DFT results

r²SCAN+D3(BJ) run on orthorhombic K2MgZnAu2Se4 in C222 finished: cell volume per atom = 26.0 A^3/atom
rVV10 run on monoclinic Pd2Te2I3Br in Pm (remark: doubtful: the cell and its end members may not have kept one structure) finished: PdTeI2–PdTeBr2 mixing energy (P21/m endmembers as reference) = 7.049 meV atom⁻¹
PET-OMAD-S+D3(BJ) (machine-learned potential) run on monoclinic Ga3TeSe2 in Cm, under biaxial strain of -0.5% in the (001) plane (remark: without LO-TO splitting) finished: highest-frequency Γ mode without LO–TO splitting = 300 cm⁻¹
r²SCAN run on tetragonal silver aluminium sulfide in P-4m2 finished: lowest optical phonon frequency at Γ (imaginary shown as negative) = 63.88 cm⁻¹, mean high-frequency relative permittivity = 5.262, orientationally averaged refractive index in the long-wavelength limit = 2.294, optical anisotropy Δn (n_e − n_o) = 0.133; vs expt.: AgAlS2 (chalcopyrite, I-42d): refractive index 2.3
GGA-PBEsol run on orthorhombic RuPdCuGa in Pmmm finished: DOS near E_F (about ±0.2 eV) = 0.791 states/eV per atom, mean carrier speed at the Fermi energy = 2.940 10⁵ m/s, Hill shear modulus = 76.94 GPa, Young's modulus (Voigt–Reuss–Hill average) = 205.6 GPa, free-carrier plasma energy averaged over all directions = 4.534 eV, ρ × λ (directional average) = 9.303 10⁻¹⁶ Ω m²
GGA-PBEsol run on tetragonal Cs2Na2SeTe in P4mm finished: lowest optical phonon frequency at Γ (imaginary shown as negative) = 43.91 cm⁻¹, mean high-frequency relative permittivity = 4.374, orientationally averaged refractive index in the long-wavelength limit = 2.091, optical anisotropy Δn (n_e − n_o) = -0.020
HSE06+D3(BJ) run on CdI2-type hafnium disulfide, +2.4% axial strain in the [1-100] direction finished: calculated direct band gap = 2.656 eV
r²SCAN run on tetragonal magnesium silicon nitride in I-42d, same cell size and shape as CdSiN2 finished: ε_s = 10.5; vs expt.: unstrained MgSiN2 (Pna21): static permittivity 9.5 (powder)
GGA-PBEsol run on rhombohedral InGa3N4 in R3m (remark: doubtful) finished: mean high-frequency relative permittivity = 7.171, orientationally averaged refractive index in the long-wavelength limit = 2.678
PET-OMAD-S (machine-learned potential) run on orthorhombic In2B3P5 in Imm2 finished: Hill shear modulus = 63.91 GPa, Young's modulus (Voigt–Reuss–Hill average) = 159.3 GPa, Poisson's ratio (Hill) = 0.247, polycrystalline longitudinal sound velocity = 6.580 km/s, polycrystalline shear wave velocity = 3.816 km/s, θ_D from the mean sound velocity = 502.7 K
r²SCAN run on monoclinic RbK3Tl2I6 in C2 finished: cell volume per atom = 45.4 A^3/atom
HSE06+BSE run on LiTlZrF6 in P312, +1.5% biaxial strain in the (0001) plane finished: E_b^exc of the direct-exciton ground state = 2.048 eV, energy of the first bright exciton = 5.006 eV, n_BSE(589 nm) = 1.690
HSE06+D3 run on PtS2Cl2 in C2/m, +0.8% uniaxial strain along [010] (remark: without LO-TO splitting) finished: highest-frequency Γ mode without LO–TO splitting = 489 cm⁻¹
GGA-PBEsol run on triclinic Na3LiH4S4 in P1 finished: ΔE_f = -0.72 eV/atom
PET-OMat-S (machine-learned potential) run on tetragonal ZrTiTa2Si2 in P4mm finished: maximum phonon frequency at Γ (simulation cell) = 374.8 cm⁻¹, ZrTaSi–TiTaSi mixing energy (P4/nmm endmembers as reference) = 11.46 meV atom⁻¹
r²SCAN run on rhombohedral La2CoSn in R3m, under biaxial strain of +0.8% in the (11-20) plane finished: DOS near E_F (about ±0.2 eV) = 0.906 states/eV per atom, mean carrier speed at the Fermi energy = 2.312 10⁵ m/s, E(ε) − E(0) = 0.503 meV atom⁻¹, average of the two in-plane principal stresses (tension taken as positive) = 0.342 GPa
HISS run on PbCd2S3 in Imm2, +1.5% uniaxial strain along [001] finished: calculated band gap E_g = 2.66 eV
r²SCAN run on tetragonal ZnCd3Zr4Bi4 in I4mm finished: lowest optical phonon frequency at Γ (imaginary shown as negative) = 55.75 cm⁻¹
r²SCAN+rVV10 run on monoclinic CdHg2MnS4 in Cm (remark: not the ground state) finished: calculated band gap E_g = 0.31 eV
PET-OMAD-S (machine-learned potential) run on Sn5Si7 in Cm, at 3 GPa (remark: without LO-TO splitting) finished: highest-frequency Γ mode without LO–TO splitting = 495 cm⁻¹
GGA-PBEsol run on LiAuAl2S4 in I-4 finished: cell volume per atom = 19.9 A^3/atom
r²SCAN run on hexagonal HfReSi in P-62m finished: cell volume per atom = 15.7 A^3/atom
SevenNet-0 (machine-learned potential) run on HfTi2SiC4 in P3m1 (remark: doubtful: it relaxed to a cell whose proportions differ from the given one's by over 8%) finished: Hill shear modulus = 41.75 GPa, Young's modulus (Voigt–Reuss–Hill average) = 115.8 GPa, elastic constant C11 = 266.1 GPa, elastic constant C12 = 186.4 GPa, elastic constant C13 = 158.6 GPa, elastic constant C33 = 154.4 GPa
r²SCAN run on monoclinic SiGe3O8 in C2 finished: Hill shear modulus = 28.15 GPa, Young's modulus (Voigt–Reuss–Hill average) = 56.81 GPa, maximum phonon frequency at Γ (simulation cell) = 1071 cm⁻¹, SiO2–GeO2 mixing energy (P41212 endmembers as reference) = 6.821 meV atom⁻¹, Poisson's ratio (Hill) = 0.009, polycrystalline longitudinal sound velocity = 3.993 km/s